Simulation summary

Task: estimate the DFT (r2SCAN) result for a (100) slab of CsCl-type CoBe.
Answer: chlorine adsorption energy calculated with the r²SCAN functional -1.977 eV

Task: estimate the r²SCAN+rVV10 result for rhombohedral Bi2Te3.
Answer: average volume per atom 35.2 Å3/atom
As measured, it has a volume of 33.87 Å³/atom (diffraction).